Calculations on CaPdNi intermetallic in Imma with HSE yield a calculated band gap of 0.00 eV.
Calculations on Na3Ba3Sb2Bi in P-62m with DD-r²SCANH yield a calculated band gap of 1.50 eV.
Calculations on TiPdNiGa intermetallic in F-43m with WC yield a calculated band gap of 0.00 eV.
Calculations on Mn3Co5 in Pmm2 with GGA-PBEsol yield a calculated band gap of 0.00 eV.
With HSE, we obtain for In3GaTeS3 in Pm (-1% biaxial strain in the (001) plane) a calculated band gap of 1.66 eV.
Calculations on MgSiO3 in P21/c (+3% biaxial strain in the (100) plane) with DD-PBE0 yield a calculated band gap of 8.41 eV. Experimentally, unstrained MgSiO3 (enstatite, Pbca) has a band gap of 8.8 eV (300 K, normal-incidence specular reflectance).
Calculations on Ge2ZrSnO6 in P4/mmm with evGW0@r²SCAN yield a calculated band gap of 1.82 eV.
With HSE, we obtain for Ca2NiN2 (calcium nickel nitride) in C2/m (remark: doubtful) a calculated band gap of 0.66 eV.
Calculations on MnS6F2 in C2/m (spins ferromagnetic) with DD-r²SCANH yield a calculated band gap of 2.95 eV.
Calculations on BiSc5Se6Te3 in P3m1 with optB88-vdW yield a calculated band gap of 0.80 eV.
Calculations on Ba2CdN2 (barium cadmium nitride) in I4/mmm with HSE06@PBE yield a calculated band gap of 1.14 eV.
With SCAN0, we obtain for tetragonal CaTiO3 in I4/mcm (-1.5% uniaxial strain along [001]) a calculated band gap of 4.89 eV. Experiment gives unstrained CaTiO3 (Pnma) a band gap of 3.4 eV (ceramic, approximate).
Calculations on Mo3Se4Te2 in P-6m2 with HSEsol yield a calculated band gap of 0.92 eV.
Calculations on Cs2GeCl5Br in I4mm (+3% uniaxial strain along [001], other dimensions held) with HSE yield a calculated band gap of 3.36 eV.
Calculations on Pt2NiAl3 intermetallic in P-4m2 with TM yield a calculated band gap of 0.00 eV.
Calculations on La2CI2 in P-3m1 with BEEF-vdW yield a calculated band gap of 0.44 eV.
Calculations on KNaCdSnS4 in C2 with WC (remark: doubtful: the cells may differ in a second way, such as a distortion that only some of them made, so their differences needn't come from the stated change) yield a calculated band gap of 1.23 eV.
With evGW0@r²SCAN, we obtain for TeAsBr in P3m1 a calculated band gap of 1.73 eV.
Calculations on SrSbVO5 in P-1 (-3% biaxial strain in the (100) plane, other dimensions held) with HSE yield a calculated band gap of 3.24 eV.
Calculations on Hf2NbMo3 intermetallic in R-3m with MN12-SX yield a calculated band gap of 0.00 eV.
Calculations on Mg5Pd4Pt intermetallic in P4/mmm with GGA-PBEsol yield a calculated band gap of 0.00 eV.
Calculations on Ba3V2O8 in R-3m (+1% uniaxial strain along [1-100]) with DD-RSH-CAM yield a calculated band gap of 7.07 eV. As measured, unstrained Ba3V2O8 (R-3m) has a band gap of 3.8 eV (powder, diffuse reflectance).
With GGA-PBEsol, we obtain for Cu6ZnO8 in Fm-3m (-1.5% uniaxial strain along [111], other dimensions held) a calculated band gap of 0.00 eV.
Calculations on LaCo in Cmcm with HSE yield a calculated band gap of 0.00 eV.
With GGA-PBEsol, we obtain for CoNi2Se4 (cobalt nickel selenide) in C2/m (+0.5% biaxial strain in the (010) plane) a calculated band gap of 0.00 eV.
Calculations on Sr2ZrSnO6 (strontium zirconium tin oxide) in Fm-3m with HISS yield a calculated band gap of 6.90 eV.
With MS0, we obtain for Pd3In2Sn3 intermetallic in R-3m a calculated band gap of 0.00 eV.
Calculations on Th2NAsO in Cm with r²SCAN+rVV10 yield a calculated band gap of 1.03 eV.
Calculations on Rb2LaReN4 (rubidium lanthanum rhenium nitride) in I-4 (at 1 GPa) with MS-B86bl yield a calculated band gap of 2.24 eV.
With BLYP, we obtain for KHgTlCl6 in P312 a calculated band gap of 2.02 eV.
Calculations on Re3S4Te2 in P3m1 with SCAN+rVV10 yield a calculated band gap of 0.00 eV.
Calculations on C3H5AuClN in P21/m (at 8 GPa) with revPBE0 yield a calculated band gap of 4.37 eV.